At the WC level, Y2Se2Te (I-4m2, no. 119) shows a calculated minimum vertical band gap of 0.624 eV. According to GW (G0W0 from PBE), hexagonal diamond silicon (P63/mmc, no. 194) ([1-100] axis strained uniaxially by +1%) has a calculated minimum vertical band gap of 1.507 eV. Experimentally, unstrained Si (phase not stated) has a smallest direct gap of 3.4 eV (4 K). At the PBE+D3(BJ) level, an atomically thin sheet of BiSb3Te6 (under an in-plane biaxial strain of +1.5%) shows a calculated minimum vertical band gap of 0.942 eV. According to WC, cubic silicon nitride has a calculated minimum vertical band gap of 3.242 eV. Measurements on it find a band gap of 5.05 eV. At the PBE0@PBE level, PbAl2B2O7 (R32, no. 155) shows a calculated minimum vertical band gap of 6.954 eV. According to LDA, ordered AlSe0.75S0.25 (P3m1, no. 156) has a calculated minimum vertical band gap of 1.995 eV. According to HSE06@PBE, indium yttrium aluminum nitride (In2YAlN4) (P3m1, no. 156) ((0001) biaxial strain, ε∥ = +2.25%, ε⊥ = 0) has a calculated minimum vertical band gap of 1.430 eV. According to HSE06@PBE, ZnGeO2 (C2/m, no. 12) (under 3 GPa pressure) has a calculated minimum vertical band gap of 2.668 eV. According to PBE0@PBE, CaZnO2 (P-4m2) (-0.75% biaxial strain in the (001) plane) has a calculated minimum vertical band gap of 4.299 eV. According to PBEsol0, cubic diamond (carbon) ([001] axis strained uniaxially by +1.5%) has a calculated minimum vertical band gap of 7.590 eV. In experiments on unstrained C (Fd-3m), the smallest direct gap is 7.3 eV (ultraviolet reflectance with Kramers-Kronig analysis). At the PBEsol level, Sc2InBN4 (P2/m, no. 10) shows a calculated minimum vertical band gap of 1.198 eV. At the RPBE level, 3C-silicon carbide (F-43m, no. 216) ((111) in-plane biaxial strain of -1%) shows a calculated minimum vertical band gap of 4.568 eV. In the lab, unstrained SiC (3C, F-43m) shows a smallest direct gap of 6.0 eV (298 K). At the PBE0@PBE level, SnGeO2 (P4/nmm) shows a calculated minimum vertical band gap of 2.155 eV. According to HSE06@PBE, PbS2O5 (P21/c, no. 14) ((001) biaxial strain, ε∥ = +3%, ε⊥ = 0) has a calculated minimum vertical band gap of 5.006 eV. At the HSE06@PBE level, an atomically thin sheet of tin cadmium selenide (SnCdSe2) shows a calculated minimum vertical band gap of 2.376 eV. According to r²SCAN+D3(BJ)-ATM, ordered Ge1.5Si1.5N4 (Cc, no. 9) ((100) in-plane biaxial strain of -1%) has a calculated minimum vertical band gap of 3.709 eV.